{"formula": "VW", "sg": "Fd3̄m, No. 227", "case": "superlattice with 2/2 periodicity", "xc": "PBEsol+DMFT", "maximum long-time d-shell magnetic moment in the paramagnetic phase [μB]": 0.221, "largest instantaneous d-shell magnetic moment [μB]": 1.850, "quasiparticle mass enhancement": 1.202}
{"formula": "Ag₂HgGeS₂Se₂", "sg": "C2, No. 5", "xc": "DFT-r2SCAN", "mean nearest-neighbour (NN) distance of sulfur for a coordination number of 4 [Å]": 2.477}
{"formula": "KS₈", "sg": "I4̄m2, No. 119", "xc": "DFT-PBEsol", "heat of formation [eV atom⁻¹]": -0.15}
{"formula": "ordered Mg₀.₂₅Zn₀.₇₅Se", "sg": "P4̄3m, No. 215", "xc": "PBEsol+D3", "volume [Å^3/atom]": 22.6}
{"formula": "LiPdAl₂", "sg": "Fm3̄m, No. 225", "xc": "MS0", "volume [Å^3/atom]": 13.8, "experiment": "volume = 13.81 Å³/atom (diffraction)"}
{"formula": "enargite Cu₃AsS₄", "case": "(100) plane strained biaxially by +1%", "xc": "DFT-PBEsol", "volume [Å^3/atom]": 17.9, "experiment": "unstrained Cu3AsS4 (Pmn21): volume = 18.27 Å³/atom (diffraction)"}
{"formula": "Hg₂Al", "sg": "P2₁/m, No. 11", "xc": "N12", "heat of formation [eV atom⁻¹]": 0.12}
{"formula": "Zr₄Au", "sg": "I4/mmm, No. 139", "xc": "SG4", "calculated band gap [eV]": 0.00}
{"formula": "BaTiMnP2O", "sg": "Pmmm", "xc": "DFT-PBEsol", "volume [Å^3/atom]": 17.3}
{"formula": "CaScCu₂Pb₂", "sg": "P3̄m1, No. 164", "xc": "r2SCAN+SOC", "D(E) averaged from about 0.2 eV below to about 0.2 eV above EF [states/eV per atom]": 0.404}
{"formula": "CsRbLi₄F₆", "sg": "Cmmm, No. 65", "xc": "DFT-PBEsol", "electron effective mass m* [mₑ]": 0.55}
{"formula": "Mg₂HfO₄", "sg": "Fd3̄m, No. 227", "xc": "DFT-r2SCAN", "remark": "without LO-TO splitting", "highest-frequency Γ mode without LO–TO splitting [cm-1]": 796}
{"formula": "Ag₂CuGeTe₄", "sg": "I4̄2m, No. 121", "xc": "BEEF-vdW", "D(E) averaged from about 0.2 eV below to about 0.2 eV above EF [states/eV per atom]": 0.540}
{"formula": "Heusler FeCo2Ge", "sg": "Fm-3m", "case": "-0.8% uniaxial strain along [111]", "xc": "DFT-HSE06", "lowest optical-branch frequency at the BZ center (negative for an imaginary mode) [cm-1]": 204.3}
{"formula": "Ta₃Co₃Rh₂", "sg": "Amm2, No. 38", "xc": "DFT-HSE06", "D(E) averaged from about 0.4 eV below to about 0.4 eV above EF [states/eV per atom]": 0.435, "highest zone-center phonon frequency of the computed cell [cm-1]": 257.9, "alloy formation enthalpy from the Cmmm parent compounds Ta₃Rh₅ and Ta₃Co₅ [meV/atom]": 27.74}
{"formula": "MgZrAuZn", "sg": "F4̄3m, No. 216", "case": "at the lattice parameters of MgZrAuAg", "xc": "DFT-r2SCAN", "lowest optical-branch frequency at the BZ center (negative for an imaginary mode) [cm-1]": 90.43}